First-principles data

ordered Ge0.5Si0.5C (P-4m2), at 8 gigapascals / GFN1-xTB (tight binding) / volume 11.3 Å³ per atom
ZrPtO4 (I41md) / GGA-PBEsol / volume 11.8 Å³ per atom
ordered PbHf0.5Zr0.5O3 (P1) / HISS / volume 14.3 Å³ per atom
RbCdSbBr3Cl3 (P1), uniaxial strain ∥ [100]: +0.8% / GGA-PBEsol / volume 34.6 Å³ per atom
ScPd4Au (F-43m) / SevenNet-0 (machine-learned potential) / volume 17.1 Å³ per atom
MgZnGa (F-43m) / r2SCAN+rVV10 / volume 18.5 Å³ per atom
NiS2 (nickel disulfide) (P-3m1) / LDA (remark: doubtful: it relaxed to a cell whose proportions differ from the given one's by over 8%) / volume 14.0 Å³ per atom [measured: NiS2 (Pa-3): volume 15.24 Å³/atom (135 K, diffraction)]
SrNiSi2 (R3m) / r²SCAN / volume 19.3 Å³ per atom
MgZnTe2 (R3m) / PET-OMat-S (machine-learned potential) / volume 32.0 Å³ per atom
In3BN3P (P3m1), ε_biax = +2% in the (11-20) plane / r2SCAN+SOC / volume 15.2 Å³ per atom
ScAgZnAl (F-43m), ε_biax = +2% in the (001) plane / r²SCAN / volume 17.1 Å³ per atom
Zn2LaS3 (P-3m1) / GGA-PBEsol / volume 18.7 Å³ per atom
LaBi2O4Br (P4/mmm) / vdW-DF-cx / volume 18.4 Å³ per atom
ordered Mg0.25Zn0.75S0.5Te0.5 (R3m) / rev-vdW-DF2 / volume 25.2 Å³ per atom
Ru5Ir (P-62m) / PET-MAD-S 1.6 (machine-learned potential) / volume 13.6 Å³ per atom
Sc9NiPd2 (Immm) / r2SCAN+rVV10 / volume 20.5 Å³ per atom